Calculated properties

crystal; symmetry; case; method; remark; result; measured
sarcopside-type Ni3(PO4)2; P21/c; (001) surface, ending in Ni over O; r2SCAN+U; -; outer atoms move out from slab middle (Ni) -0.41 Å; -
MgAgAs-type SnAuSc; -; point defect Au_i; r2SCAN with HSE06 band edges; -; "unpaired electrons (charge 0) 1; unpaired electrons (charge -1) 0.00"; -
K4B10O15(OH)4; C2/c; interstitial H; r2SCAN with HSE06 band edges; -; "transition level above valence band (+1/-1) 4.04 eV; transition level below conduction band (+1/-1) 2.98 eV"; -
tetragonal SrNi2P2 (strontium nickel phosphide); I4/mmm; (001) surface plane, top layer half a layer of Sr, then P; r2SCAN meta-GGA; -; work function 1.50 eV; -
zinc-blende ZnS; F-43m; Ag_Zn–H_i pair; r2SCAN meta-GGA; -; metastable transition level above valence band (-1/-2) 2.09 eV; -
La3IrAl3Si2; P-62m; (10-10) surface, ending in La over Si; r2SCAN meta-GGA; -; outer atoms move out from slab middle (La) -0.05 Å; -
orthorhombic HfGe2 (hafnium germanide); Cmcm; -; r2SCAN meta-GGA; -; volume 17.8 Å³ per atom; volume = 18.03 Å³/atom (diffraction)
orthorhombic Nb2C (niobium carbide); Pnma; (001) surface plane, top layer half a layer of Nb, then C, C and 4 Nb; r2SCAN meta-GGA; -; tensile surface stress averaged over directions 1.9 N/m; -
beta-Ga2O3; C2/m; Be on Ga's site next to Zn on Ga's site; HSE06 hybrid DFT; -; "transition level above valence band (0/-1) 1.42 eV; transition level below conduction band (0/-1) 2.76 eV; transition level above valence band (-1/-2) 1.82 eV; transition level below conduction band (-1/-2) 2.36 eV"; -
tetragonal CaAg2O4 (calcium silver oxide); I41/a; point defect Nd_Ca; DD-RSH-CAM; "further charges may be stable; 4f levels left out"; "transition level above valence band (+1/0) 2.54 eV; transition level below conduction band (+1/0) 0.43 eV"; -
Mo2SbS2; P21/m; (10-1) surface, ending in Sb over S; r2SCAN meta-GGA; -; work function 4.74 eV; -
3R-RhCuO2; -; point defect H_i; r2SCAN with HSE06 band edges; -; "zero phonon line (electron capture at charge +1) 1.77 eV; relaxation energy (electron capture at charge +1) 1.14 eV; emission peak if radiative (electron capture at charge +1) 0.63 eV; emission width at 300 K (electron capture at charge +1) 0.59 eV"; -